Computed values

When cubic AgAlRuTa (F-43m, #216) is calculated with MACE-MPA-0 (machine-learned potential), the atomic volume is 16 Å^3/atom.
We ran rev-vdW-DF2 on orthorhombic CaO4SnZn2 (Imm2, #44) and found that its atomic volume is 16 Å^3/atom.
When CoNiSi (Pnma) (at 10 GPa) is calculated with r2SCAN, the atomic volume is 10 Å^3/atom.
When orthorhombic AlCuZr (Imma, #74) (+3% uniaxial strain along [010]) is calculated with EAM (force field), the atomic volume is 17 Å^3/atom.
When orthorhombic F5FrMnRb (Pmmm, #47) is calculated with HSE06, the atomic volume is 22 Å^3/atom.
When tetragonal xenon difluoride (I4/mmm, #139) (-1.5% uniaxial strain along [001]) is calculated with rVV10, the atomic volume is 20 Å^3/atom.
As measured, TiC (Fm-3m) has a volume of 10.13 Å³/atom (diffraction). We ran BLYP on hexagonal titanium carbide (P6_3/mmc, #194) and found that its atomic volume is 11 Å^3/atom.
When tetragonal Pd5Ti2Zr (P4mm, #99) is calculated with r2SCAN, the atomic volume is 16 Å^3/atom.
When CrCo2 (Cmcm) is calculated with PBEsol, the atomic volume is 10 Å^3/atom.
Experimentally, C7H3ClN2O2 (P-1) has a volume of 12.91 Å³/atom (294 K, diffraction). We ran rVV10 on triclinic C7H3ClN2O2 (P-1, #2) and found that its atomic volume is 12 Å^3/atom.
As measured, Al (Fm-3m) at ambient pressure has a volume of 16.41 Å³/atom (diffraction). We ran r2SCAN on body-centered cubic aluminum (at 5 GPa) and found that its atomic volume is 15 Å^3/atom.
When Zr2Hf2S7Se (Cm) (at 4 GPa) is calculated with HSE06, the atomic volume is 22 Å^3/atom.
When rhombohedral Br6MgV (R-3, #148) (+1.5% biaxial strain in the (0001) plane) is calculated with MACE-MPA-0 (machine-learned potential), the atomic volume is 28 Å^3/atom.
We ran PBEsol on NbP (I41md) and found that its atomic volume is 16 Å^3/atom.
We ran MACE-MPA-0 (machine-learned potential) on tetragonal NbPd8W (P4/m, #83) and found that its atomic volume is 16 Å^3/atom.
When MgCdPbHgSe4 (I-4) is calculated with r2SCAN, the atomic volume is 31 Å^3/atom.
We ran r2SCAN on tetragonal DyPtSb (I-4m2, #119) (at 3 GPa) and found that its atomic volume is 23 Å^3/atom.
We ran Stillinger-Weber (force field) on trigonal Cd7HgS6Se2 (P3m1, #156) and found that its atomic volume is 26 Å^3/atom.
When monoclinic InLuSr2Te4 (P2/m, #10) is calculated with PET-OMat-S (machine-learned potential), the atomic volume is 35 Å^3/atom.
When tetragonal GeRh2SiSr (I4mm, #107) is calculated with PBEsol, the atomic volume is 18 Å^3/atom.
When tetragonal As2Ni7Si (I4/mmm, #139) is calculated with PBEsol, the atomic volume is 12 Å^3/atom.
When monoclinic AsAuSn (C2, #5) is calculated with TM (remark: doubtful: it relaxed to a cell whose proportions differ from the given one's by over 8%), the atomic volume is 23 Å^3/atom.
When rhombohedral AlLaO6ScY (R3, #146) (-0.5% uniaxial strain along [11-20]) is calculated with r2SCAN, the atomic volume is 12 Å^3/atom.
We ran r2SCAN on famatinite-type AsCu3Se4 and found that its atomic volume is 21 Å^3/atom.